DFT results

Formula  Space group  Method  Calculated band gap [eV]  experiment
defect chalcopyrite zinc thiogallate  -  hybrid DFT (HSE06)  3.46  -
SnNa$_2$N$_2$  #164  r2SCAN+rVV10  0.00  -
Cd2AlPN4  I-42m  r2SCANh  1.88  -
VLiF$_3$  #70  hybrid DFT (HSE06)  4.22  -
α-cadmium indium selenide  -  r2SCAN+rVV10  1.35  band gap = 1.55 eV (photocurrent spectral response in a photoelectrochemical cell)
vanadium monosulfide  #186  DFT (PBE)  0.00  -
AgTlTeO$_3$  #45  DD-r2SCANH with spin-orbit coupling  3.70  -
antiperovskite PbSc$_3$B  -  DFT (r2SCAN)  0.00  -
MoYBa$_2$O$_6$  #12  r2SCAN+U  0.74  -
LaO(OH)  P21  r2SCAN+D4  4.71  -
SnIrThLi  #216  DFT (r2SCAN)  0.00  -
Mn2ZnAs2  P-4m2  hybrid DFT (HSE06)  0.37  -
SrCaMg2Si2  Pmn21  hybrid DFT (HSE06)  0.32  -
ThTeSe  R-3m  hybrid DFT (HSE06)  2.35  -
ZnSr$_2$O$_2$Cl$_2$  #139  hybrid DFT (HSE06)  3.44  band gap = 3.66 eV (powder, 295 K, diffuse reflectance)
SnBrCl  Pnma  HSEsol  3.45  -
Tl2HgSnTe4  I-42m  HSEsol  0.39  -
ZnTlBr$_3$  #221  HSE06 with spin-orbit coupling  1.41  -
LiBF4  Cmcm  hybrid DFT (HSE06)  11.49  -
KAg2SbS4  I-42m  hybrid DFT (HSE06)  1.41  -
AlCoSi  #64  DFT (r2SCAN)  0.00  -
Be$_3$Mn$_2$Ge$_3$  #193  DFT (r2SCAN)  0.00  -
Re$_2$MoSe$_4$  #2  hybrid DFT (HSE06)  1.80  -
lithium cobalt oxide  #33  hybrid DFT (HSE06)  2.93  -
MgCd3(CO3)4  R-3  hybrid DFT (HSE06)  5.02  -
PtK$_2$H$_4$  #139  hybrid DFT (HSE06)  3.74  -
YbZn2Sb2  P-3m1  r2SCAN+rVV10  0.00  -
CsMgAs  P213  hybrid DFT (HSE06)  1.57  -
InLiSiTe$_4$  #82  hybrid DFT (HSE06)  2.32  -
Al$_2$Cs$_5$F$_{11}$  #123  DFT (r2SCAN)  6.79  -
RaSiN$_2$  #64  hybrid DFT (HSE06)  3.81  -
BiKCs$_2$Br$_6$  #164  DD-RSH-CAM with spin-orbit coupling  4.46  -